DFT results

With HSE06@PBE, we obtain for SnSiC2 in No. 186 (ε_biax = -1.6% in the (0001) plane) a calculated electronic band gap of 1.82 eV.

With hybrid DFT (HSE06), we obtain for LaCuS2 in No. 14 (-2% uniaxial strain parallel to [010]) a calculated electronic band gap of 2.29 eV.

Calculations on YInAlN3 in No. 107 with DFT-PBE yield a calculated electronic band gap of 0.86 eV.

Calculations on GaSc3N4 in No. 187 with HSEsol yield a calculated electronic band gap of 2.25 eV.

With DFT (LDA), we obtain for VSnSe4 in No. 156 (keeping the VSnS4 lattice) a calculated electronic band gap of 0.00 eV.

With DFT-PBE, we obtain for Hf4AuAgAl6 in No. 12 (ε_biax = +2% in the (001) plane) a calculated electronic band gap of 0.00 eV.

With optB88-vdW, we obtain for PtNiGeSi in No. 11 (shear strain of +6.75% between the [001] and [010] directions) a calculated electronic band gap of 0.00 eV.

Calculations on SrRu2As2 in No. 139 (-2% uniaxial strain parallel to [100]) with DFT (LDA) yield a calculated electronic band gap of 0.00 eV. Experimentally, unstrained SrRu2As2 (I4/mmm) has a band gap of 0 eV (a metal, no gap).

Calculations on a free-standing 2D crystal of GeSb2Se2Te2 (+1.2% in-plane biaxial strain) with HSEsol yield a calculated electronic band gap of 0.68 eV.

With DFT (LDA), we obtain for ReNbTe4 in No. 187 (at 4 GPa) a calculated electronic band gap of 0.00 eV.

With DFT-PBEsol, we obtain for Cd5S2SeTe2 in R3m a calculated electronic band gap of 0.00 eV.

Calculations on Nb2O5 in No. 65 (+1.2% uniaxial strain parallel to [100]) with HSE06@PBE yield a calculated electronic band gap of 3.36 eV. In experiments on unstrained Nb2O5 (phase not stated), the band gap is 3.48 eV.

Calculations on a free-standing 2D crystal of WMoTe4 (+2% in-plane biaxial strain) with PBE0@PBE yield a calculated electronic band gap of 2.16 eV.

With HSE06@PBE, we obtain for H2SeO4 in No. 19 (+1% [010] uniaxial strain, lateral dimensions fixed) a calculated electronic band gap of 5.67 eV.

With DFT-PBEsol, we obtain for monoclinic HfO2 (at 5 GPa) a calculated electronic band gap of 4.09 eV. When HfO2 (P21/c) at ambient pressure is measured, the band gap is 5.9 eV.

With DFT-PBE, we obtain for Al2AsSb in R3m a calculated electronic band gap of 0.36 eV.

With AM05, we obtain for LaYNb2O8 in No. 82 (keeping the LaScNb2O8 lattice) a calculated electronic band gap of 3.75 eV.

Calculations on Si3P4 in No. 227 with HSEsol yield a calculated electronic band gap of 0.00 eV.

Calculations on NiCuSe2S2 in No. 10 (shear strain of +6.75% between the [010] and [100] directions) with RPBE yield a calculated electronic band gap of 0.00 eV.

Calculations on CoAgCu in No. 156 with DFT (r2SCAN) (remark: not the ground state) yield a calculated electronic band gap of 0.00 eV.

With PBEsol0, we obtain for Al2NP in R3m a calculated electronic band gap of 0.78 eV.

With DFT (r2SCAN), we obtain for Cs3Rb in No. 225 (under biaxial strain of +2% in the (111) plane, other dimensions fixed) a calculated electronic band gap of 0.00 eV.

Calculations on ZrMoSe4 in No. 187 (keeping the ZrMoS4 lattice) with DFT (LDA) yield a calculated electronic band gap of 0.00 eV.

Calculations on Pd2Ni2GeSi3 in No. 6 (ε_biax = -1% in the (001) plane) with BLYP yield a calculated electronic band gap of 0.00 eV.

Calculations on PbSi5Ge4C2 in Cm (+0.5% biaxial strain in the (001) plane) with DFT-PBEsol yield a calculated electronic band gap of 0.00 eV.

With DFT-PBE, we obtain for K2ZrWO6 in No. 123 (ε_biax = -0.8% in the (100) plane) a calculated electronic band gap of 0.00 eV.

With HSE06@PBE, we obtain for LuNbO4 in No. 65 a calculated electronic band gap of 4.29 eV.

With AM05, we obtain for NaScBi2As2 in Pmm2 a calculated electronic band gap of 0.00 eV.

Calculations on cubic CsSnBr3 in Pm-3m with DFT-PBE yield a calculated electronic band gap of 0.68 eV.

Calculations on ZrO2 in P42/nmc with GW (G0W0@PBE) yield a calculated electronic band gap of 5.54 eV. When it is measured, the band gap is 5.8 eV (tetragonal).

With r2SCAN+rVV10, we obtain for AlPN2 in No. 187 a calculated electronic band gap of 0.00 eV.

With DFT-PBEsol, we obtain for AgInAu2Sn in P3m1 a calculated electronic band gap of 0.00 eV.